At the PBE level, CrN in R-3m, rhombohedral shows a volume of 8.1 Å³ per atom. Experimentally, CrN (Fm-3m) has a volume of 8.92 Å³/atom (diffraction).
At the r2SCAN+U level, ScUF8 in P-4, tetragonal shows a volume of 11.7 Å³ per atom.
According to r2SCAN+U, SrMnO2 in R-3m, rhombohedral has a largest atomic moment of 4.35 μB, a magnetisation of 0.00 T and a lead of parallel spins over the best other order of -2 meV per magnetic atom.
At the r2SCAN+rVV10 level, Na3Mn3BiP2 in P4/nmm, tetragonal shows an energy of formation of -0.55 eV per atom.
According to r²SCAN, Mn2SnN4 in Fd-3m, cubic has a calculated band gap of 0.93 eV.
According to r²SCAN, TiCu4Be in P63mc, hexagonal has an energy of formation of -0.09 eV per atom.
According to r²SCAN, LaAgAu in Pnma has a density of 10.17 g/cm³, an energy above competing phases of -15 meV/atom, a cohesive energy of 4.04 eV/atom and a states at Fermi level of 0.61 per eV per atom.
At the r²SCAN level, V7Al3 in I4/m, tetragonal shows a volume of 14.3 Å³ per atom.
According to r2SCAN+rVV10, LiSnTeI in P4/mmm, tetragonal has an energy of formation of -0.80 eV per atom.
According to PBE, FeP in P42/mmc, tetragonal has an energy of formation of -0.21 eV per atom. As measured, FeP (Pnma) has a formation enthalpy of -117 kJ/mol (298 K).
At the r²SCAN level, K3NiSiO5 in Pc shows an energy of formation of -2.03 eV per atom.
According to HSE06, K2PdTe2 in Immm, orthorhombic has a calculated band gap of 0.92 eV.
According to r2SCAN+rVV10, Mn3Br8 in C2/m, monoclinic has a density of 4.49 g/cm³, an energy above competing phases of 23 meV/atom, a cohesive energy of 3.02 eV/atom and a states at Fermi level of 0.36 per eV per atom.
At the r2SCAN+rVV10 level, CdPbPo2 in P-421m, tetragonal shows a bulk modulus of 28 GPa.
At the r²SCAN level, NaBrO4 in I41/a, tetragonal shows a net moment of 0.00 μB per atom.
At the r²SCAN level, ZrNbOs2 in Fm-3m, cubic shows a density of 14.04 g/cm³, an energy above competing phases of 72 meV/atom, a cohesive energy of 7.46 eV/atom and a states at Fermi level of 0.74 per eV per atom.